Calculated properties

K4HClBr2 (P2/m), neutral Br vacancy (site 2 of 2), 32-atom cell by PBE0 → calculated maximum bandgap in the neighbourhood of the Fermi energy 3.024 eV, calculated energy of the lowest unoccupied state relative to the highest occupied state 1.565 eV, M$_{tot}$ per cell 1 μ_B, largest local spin magnetic moment μ$_{spin}$ 0.008 μ_B
scheelite-type lutetium orthovanadate (I4$_{1}$/a, No. 88), O-site Se, doped with 6.25% selenium by DD-RSH-CAM → calculated maximum bandgap in the neighbourhood of the Fermi energy 3.327 eV, calculated energy of the lowest unoccupied state relative to the highest occupied state 3.327 eV; vs experiment: LuVO4 (I41/amd): optical gap = 3.76 eV (at an unstated temperature, by optical absorption, on a single crystal)
cristobalite-type germanium dioxide (P4$_{1}$2$_{1}$2, No. 92), Ge-site Cd, doped with 6.25% cadmium by hybrid DFT (HSE06) → calculated maximum bandgap in the neighbourhood of the Fermi energy 3.244 eV, calculated energy of the lowest unoccupied state relative to the highest occupied state 1.074 eV, M$_{tot}$ per cell 2 μ_B, largest local spin magnetic moment μ$_{spin}$ 0.403 μ_B; vs experiment: undoped GeO2 (amorphous): optical gap = 5.6 eV (absorption edge, fused glass)
SrIn$_{2}$SnO$_{6}$ (R3, No. 146), Sr-site Rb, 1 out of 4 by B1WC → calculated maximum bandgap in the neighbourhood of the Fermi energy 1.783 eV, calculated energy of the lowest unoccupied state relative to the highest occupied state 0.000 eV, M$_{tot}$ per cell 1 μ_B, largest local spin magnetic moment μ$_{spin}$ 0.147 μ_B
YTl2InBr6 (R3), Pb substituting for In, 1 in 4 by DFT (LDA) → calculated maximum bandgap in the neighbourhood of the Fermi energy 1.496 eV, calculated energy of the lowest unoccupied state relative to the highest occupied state 0.418 eV
Zr$_{2}$TiGeO$_{8}$ (P1, No. 1), neutral Ge-on-Zr antisite (site 1 of 2), 36 atoms per supercell by hybrid DFT (HSE06) → calculated maximum bandgap in the neighbourhood of the Fermi energy 4.557 eV, calculated energy of the lowest unoccupied state relative to the highest occupied state 4.557 eV
wolframite-type scandium niobate, Sc-site Na, 1 out of 4 by hybrid DFT (HSE06) → calculated maximum bandgap in the neighbourhood of the Fermi energy 2.675 eV, calculated energy of the lowest unoccupied state relative to the highest occupied state 2.201 eV, M$_{tot}$ per cell 2 μ_B, largest local spin magnetic moment μ$_{spin}$ 0.817 μ_B; vs experiment: undoped ScNbO4 (monoclinic wolframite-type, P2/c): band gap = 4.8 eV (powder, UV-vis diffuse reflectance)
Cd5Hg2Se7 (P1), neutral Hg-on-Se antisite (site 5 of 7), 28-atom cell by hybrid DFT (HSE06) → calculated maximum bandgap in the neighbourhood of the Fermi energy 0.566 eV, calculated energy of the lowest unoccupied state relative to the highest occupied state 0.395 eV
InAl$_{5}$AsSb$_{5}$ (P3m1, No. 156), Al-site Ge (site 1 of 5), 1 out of 20 by hybrid DFT (HSE06) → calculated maximum bandgap in the neighbourhood of the Fermi energy 0.354 eV, calculated energy of the lowest unoccupied state relative to the highest occupied state 0.000 eV
Li$_{2}$B$_{2}$S$_{5}$ (Cmcm, No. 63), S-site Se (site 1 of 3), 1 out of 30 by DD-RSH-CAM → calculated maximum bandgap in the neighbourhood of the Fermi energy 4.507 eV, calculated energy of the lowest unoccupied state relative to the highest occupied state 4.507 eV
FrVTe$_{2}$ (C2/c, No. 15) by hybrid DFT (HSE06) (remark: doubtful) → calculated maximum bandgap in the neighbourhood of the Fermi energy 0.636 eV, calculated energy of the lowest unoccupied state relative to the highest occupied state 0.636 eV
GeSi$_{5}$ (P6$_{3}$mc, No. 186) by DFT-PBEsol → calculated maximum bandgap in the neighbourhood of the Fermi energy 0.254 eV, calculated energy of the lowest unoccupied state relative to the highest occupied state 0.254 eV
Cd$_{7}$S$_{6}$Se (P1, No. 1), Cd-site Zn (site 4 of 7), 1 out of 14 by hybrid DFT (HSE06) → calculated maximum bandgap in the neighbourhood of the Fermi energy 1.979 eV, calculated energy of the lowest unoccupied state relative to the highest occupied state 1.979 eV
MgCdHg$_{2}$S$_{4}$ (I$\bar{4}$2m, No. 121), Cd-site Zn, 1 out of 8 by hybrid DFT (HSE06) → calculated maximum bandgap in the neighbourhood of the Fermi energy 1.762 eV, calculated energy of the lowest unoccupied state relative to the highest occupied state 1.762 eV
In$_{5}$Ga$_{3}$As$_{8}$ (Pm, No. 6) by HSE12s → calculated maximum bandgap in the neighbourhood of the Fermi energy 0.631 eV, calculated energy of the lowest unoccupied state relative to the highest occupied state 0.631 eV
Zn$_{5}$S$_{2}$Se$_{3}$ (Cm, No. 8), Zn-site Fe (site 3 of 3), 1 out of 15 by OFR2 → calculated maximum bandgap in the neighbourhood of the Fermi energy 0.468 eV, calculated energy of the lowest unoccupied state relative to the highest occupied state 0.468 eV; vs experiment: ZnS0.4Se0.6 (alloy, F-43m): band gap = 2.83 eV (film, optical transmittance)